HZO (HfZrO4), (010)-cut slab, about 10 Å thick (on the ordered crystal's own axes) / DFT (LDA) / electron affinity χ 4.05 eV
CdHgTe2 (P3m1), (11-20) surface, 6.9 Å film / DFT-r2SCAN / average nearest-neighbour interatomic distance 2.787 Å / slab thickness between the outermost nuclei 5.024 Å / separation of the closest pair of atoms 2.764 Å
YSc4N5 (I4/m), (110) surface, 20.4 Å film / LAK (remark: doubtful: it includes the strain energy of another functional's geometry) / surface energy 1.99 J/m^2
InAlO3 (P1, #1), neutral In on the Al site (InAl) (6-fold site), 30-atom cell / HSE06@PBE / calculated width of the largest electronic gap close to E_F 3.392 eV / calculated ε(lowest unoccupied) − ε(highest occupied) 3.392 eV
ScInSiGeO7 (P1, #1), neutral O self-interstitial (O_{i}), 33-atom cell, from the pure elements / DFT-PBE / E_f 1.56 eV
CsTl3Pb4Br12 (Pm) / DFT-r2SCAN (remark: doubtful: it includes the strain energy of another functional's geometry) / mixing energy relative to CsPbBr3 and TlPbBr3 in the Pnma structure 7.012 meV atom⁻¹
cubic zinc sulfide(110) surface, 15.1 Å film / DFT-PBE / valence band maximum below the vacuum level 6.01 eV; vs experiment: ionisation energy 7.5 eV ((110) face, photoemission)
TiTa2(0001) surface (P-3m1, #164), 5.7 Å film / DFT-PBEsol / E_vac − E_F 3.90 eV
MgZnTe2(11-20) surface (R3m, #160), 11.0 Å film / HSE06@PBE / valence band maximum below the vacuum level 5.92 eV
L10 NiFe(110) surface (P4/mmm, #123), 7.0 Å film / DFT-PBEsol / magnetic moment 1.66 μB/atom
GeSiN2O (P2_1, #4) / DFT-PBE / mean atomic volume 13.2 Å^3/atom
MgZnO2(11-20) surface (P3m1, #156), 6.5 Å film / HSE06@PBE / valence band maximum below the vacuum level 7.21 eV